Simulation summary

Cd<sub>8</sub>Co<sub>4</sub>Mg<sub>4</sub>CaSr<sub>2</sub>Ba (space group I4/mmm, no. 139)
functional: hybrid DFT (HSE06)
V/N: 24.4 Å3/atom

La<sub>3</sub>S<sub>4</sub> (space group Cmmm, no. 65)
functional: DFT (PBEsol)
V/N: 28.1 Å3/atom
experimental value: La3S4 (I-43d): volume 23.76 Å³/atom (diffraction)

ZnO (space group P3m1, no. 156)
functional: rev-vdW-DF2
V/N: 12.1 Å3/atom
experimental value: ZnO (P63mc): volume 11.90 Å³/atom (298 K, diffraction)

NiCo<sub>2</sub>RuSi<sub>2</sub> (space group P3m1, no. 156)
functional: PET-OMat-S (machine-learned potential)
V/N: 11.4 Å3/atom

LaMg<sub>2</sub>SbO<sub>6</sub> (space group R3, no. 146)
functional: LAK
V/N: 12.3 Å3/atom

Rb4TeSSe4 (space group Cm)
functional: DFT (r2SCAN)
V/N: 35.1 Å3/atom

Mg3BN3 (space group P4/mmm)
functional: DFT (PBEsol)
V/N: 10.6 Å3/atom
experimental value: Mg3BN3 (P63/mmc): volume 12.46 Å³/atom (diffraction)

NbAl<sub>2</sub>BaO<sub>6</sub> (space group I-42m, no. 121), pressure: 4 GPa
functional: CHGNet 0.3.0 (machine-learned potential)
V/N: 10.9 Å3/atom

AgSe<sub>2</sub>O<sub>5</sub> (space group C2/c, no. 15), -1.5% (001) biaxial strain
functional: rev-vdW-DF2
V/N: 14.8 Å3/atom

PbGe<sub>2</sub>F<sub>6</sub> (space group C2/m, no. 12)
functional: DFT (r2SCAN)
V/N: 16.8 Å3/atom

Ga<sub>2</sub>Cu<sub>3</sub>Pt<sub>2</sub> (space group R3m, no. 160)
functional: DFT (r2SCAN)
V/N: 13.8 Å3/atom

La4OsRhFe2Si8 (space group Cm), +0.5% biaxial strain in the (001) plane
functional: DFT (PBEsol)
V/N: 18.2 Å3/atom

TeO3 (space group Ama2)
functional: r2SCAN+D3(BJ)
V/N: 15.0 Å3/atom
experimental value: TeO3 (R-3c): volume 11.35 Å³/atom (diffraction)

ψ-In<sub>2</sub>Au<sub>3</sub>, +0.8% (10-10) biaxial strain
functional: DFT (PBEsol)
V/N: 20.7 Å3/atom

Mg4Zr4CuPd7 (space group Cm)
functional: DFT (PBEsol)
V/N: 17.4 Å3/atom

NaInSnF6 (space group P312)
functional: PET-OMat-S (machine-learned potential)
V/N: 19.1 Å3/atom

Al<sub>4</sub>Ni<sub>3</sub>Ru<sub>2</sub>W (space group P4mm, no. 99)
functional: DFT (r2SCAN)
V/N: 12.7 Å3/atom

Ti<sub>2</sub>N<sub>2</sub>Se (space group P-3m1, no. 164)
functional: r2SCAN+D3(BJ)
V/N: 12.6 Å3/atom

Zn<sub>2</sub>CdMgS<sub>4</sub> (space group R3m, no. 160), -0.75% (0001) biaxial strain
functional: DFT (PBEsol)
V/N: 21.2 Å3/atom

MoO3 (space group P6/mmm)
functional: SCAN+rVV10
V/N: 10.5 Å3/atom
experimental value: MoO3 (Pnma): volume 12.68 Å³/atom (293 K, diffraction)

HfTiRu3 (space group P4mm)
functional: DFT (PBEsol)
V/N: 15.1 Å3/atom

Li<sub>2</sub>Ba<sub>2</sub>PBi (space group P-6m2, no. 187)
functional: DFT (r2SCAN)
V/N: 29.5 Å3/atom

RuCaSr<sub>2</sub>O<sub>6</sub> (space group I4/m, no. 87), -1.6% (001) biaxial strain
functional: MACE-MPA-0 (machine-learned potential)
V/N: 13.8 Å3/atom

PdTl<sub>2</sub>Se<sub>2</sub> (space group Immm, no. 71)
functional: DFT (r2SCAN)
V/N: 26.7 Å3/atom

C17H22B10 (space group P-1), at 0.5 GPa
functional: rVV10
V/N: 8.7 Å3/atom
experimental value: C17H22B10 (P-1) at ambient pressure: volume 9.63 Å³/atom (293 K, diffraction)

C<sub>6</sub>H<sub>11</sub>NO<sub>5</sub> (space group P1, no. 1), uniaxially strained by +1% along [010]
functional: rVV10
V/N: 8.1 Å3/atom
experimental value: unstrained C6H11NO5 (P1): volume 8.15 Å³/atom (150 K, diffraction)

V<sub>4</sub>WTa<sub>5</sub> (space group P4/mmm, no. 123)
functional: r2SCAN+rVV10
V/N: 15.8 Å3/atom

Cd<sub>2</sub>Cu<sub>2</sub>Ba<sub>2</sub>Te<sub>5</sub> (space group C2/m, no. 12)
functional: GAM
V/N: 35.6 Å3/atom

Nb4CrFeB4 (space group P4/m)
functional: DFT (PBEsol)
V/N: 11.1 Å3/atom

body-centered cubic Ag<sub>3</sub>PO<sub>4</sub>, uniaxially strained by -1.6% along [001]
functional: MACE-MPA-0 (machine-learned potential)
V/N: 14.3 Å3/atom
experimental value: unstrained Ag3PO4 (P-43n): volume 13.68 Å³/atom (diffraction)

HgSrGeSe<sub>4</sub> (space group Ama2, no. 40)
functional: DFT (r2SCAN)
V/N: 28.5 Å3/atom
experimental value: volume 27.61 Å³/atom (293 K, diffraction)

Cd2Mg3S3Se2 (space group Imm2), +1.6% biaxial strain in the (010) plane
functional: DFT (PBEsol)
V/N: 25.2 Å3/atom